First-principles data

Q: What does LAK give for orthorhombic Al2As3In3P2 (space group No. 44)?
A: The calculated band gap is 1.6 eV.

Task: estimate the r²SCAN+rVV10 result for MnRh (space group Pm-3m) (+2.4% biaxial strain in the (110) plane).
Answer: density of states within about 0.2 eV of the Fermi level 0.919 states/eV per atom, mean Fermi velocity 3.737 10⁵ m/s, spin polarisation near the Fermi level 63.16 %, largest spin moment on one atom 3.758 μB, energy relative to the unstrained cell 15.78 meV/atom and mean in-plane stress, positive in tension 6.993 GPa
As measured, unstrained MnRh (tetragonal CuAu (L1_0) type, P4/mmm) has an ordered moment of 2.3 μB (for Mn, 77 K, neutron diffraction).

Q: What does HISS+SOC give for PtNi3Ge2Si2 (space group Amm2)?
A: The density of states within about 0.2 eV of the Fermi level is 0.201 states/eV per atom.

Task: estimate the HSE03 result for MnZn2CoSe4 (space group P-42m) (+1.5% uniaxial strain along [001]) (remark: without LO-TO splitting).
Answer: highest zone-center phonon 257 cm-1

Task: estimate the PET-OMAD-S (machine-learned potential) result for trigonal Hg4Se5Sn2Te (space group No. 156) (remark: without LO-TO splitting).
Answer: highest zone-center phonon 175 cm-1

Q: What does DD-RSH-CAM give for Mg2PN3 (space group Cmc21) (+2% biaxial strain in the (100) plane, other dimensions held)?
A: The calculated band gap is 5.7 eV.
Measurements on unstrained Mg2PN3 (Cmc21) find a band gap of 5.3 eV (powder, N K-edge X-ray emission and absorption spectroscopy).

Q: What does GGA-PBEsol give for tetragonal C2CrMoTaV (space group No. 99)?
A: The density of states within about 0.2 eV of the Fermi level is 0.523 states/eV per atom, the shear modulus (Hill average) is 166.8 GPa, the Young's modulus (Hill average) is 419.0 GPa, the elastic constant C11 is 494.7 GPa, the elastic constant C12 is 243.4 GPa and the elastic constant C13 is 146.0 GPa.

Q: What does DD-r²SCANH give for tetragonal Mg5O6Zn (space group No. 115) (P = 1.5 GPa)?
A: The calculated smallest direct gap is 5.990 eV.

Task: estimate the r2SCAN meta-GGA result for CuSiAsSe (space group R3m).
Answer: density 4.934 g/cm³, mean distance to the nearest neighbour 2.302 Å, lattice constant a 3.871 Å, lattice constant c 19.10 Å and mean distance from the Si site to its 4 nearest neighbours 2.397 Å

Q: What does rMS-RPBEl give for monoclinic AgIn2NaS2Te2 (space group No. 5)?
A: The formation energy is -0.5 eV/atom.

Q: What does GGA-PBEsol give for tetragonal GaMg2Zr2 (space group No. 139)?
A: The volume is 20 Å³/atom.

Task: estimate the GGA-PBEsol result for tetragonal NbVW (space group No. 129).
Answer: elastic constant C33 331.4 GPa, elastic constant C44 31.26 GPa, Drude plasma energy (mean over directions) 6.585 eV, Drude plasma energy (in the basal plane) 7.237 eV, Drude plasma energy (along c) 5.034 eV and resistivity times mean free path, ρλ (mean over directions) 5.978 10⁻¹⁶ Ω m²

Task: estimate the GGA-PBEsol result for tetragonal AlNbTiW (space group No. 139).
Answer: bulk modulus 172 GPa

Task: estimate the PBEsol+D3(BJ) result for rhombohedral AsCaClMg (space group No. 166) (remark: doubtful: it relaxed to a cell whose proportions differ from the given one's by over 8%; without LO-TO splitting).
Answer: highest zone-center phonon 304 cm-1

Task: estimate the optB88-vdW result for CsLaTe2 (space group R-3m).
Answer: elastic Debye temperature 165.5 K

Q: What does optB88-vdW give for monoclinic CsCu4RbS8V2 (space group No. 6)?
A: The hole mass (harmonic mean over directions) is 1.425 m_e.